Calculations on Au1 Cu1 O1 (space group Cmme) with DFT (LDA) yield an atomic volume of 14.3 Å³/atom.
With PET-MAD-S 1.6+D3(BJ) (machine-learned potential), we obtain for Cd4 Mg1 Te6 Zn1 (space group Cm) (biaxial ε_∥ = +1%, (001) plane) an atomic volume of 33.4 Å³/atom.
Calculations on Ge4Si (space group Imma) (-2% biaxial strain in the (010) plane) with DFT-PBE yield an atomic volume of 22.6 Å³/atom.
Calculations on Al2 Ta1 (space group Fm-3m) with AM05 yield an atomic volume of 19.7 Å³/atom.
Calculations on Br4 Si1 (space group P-43m) with DFT (LDA) yield an atomic volume of 31.1 Å³/atom. Measurements on Br4 Si1 (P21/c) find a volume of 33.91 Å³/atom (147 K, diffraction).
Calculations on Cr1 N4 Nb3 (space group Imm2) (biaxial ε_∥ = -1%, (010) plane) with DFT-PBEsol yield an atomic volume of 9.9 Å³/atom.
With DFT-PBEsol, we obtain for TaHfC2 (space group P4/mmm) (at 5 GPa) an atomic volume of 11.3 Å³/atom.
Calculations on Hf1 S8 Sn1 Zr2 (space group C2/m) (biaxial ε_∥ = +3%, (001) plane) with PET-OMAD-S+D3(BJ) (machine-learned potential) yield an atomic volume of 22.4 Å³/atom.